DFT results

β-Ti by vdW-DF-cx -> cell volume per atom 16.8 Å³ per atom; vs lab value: volume 17.68 Å³/atom (298 K, diffraction)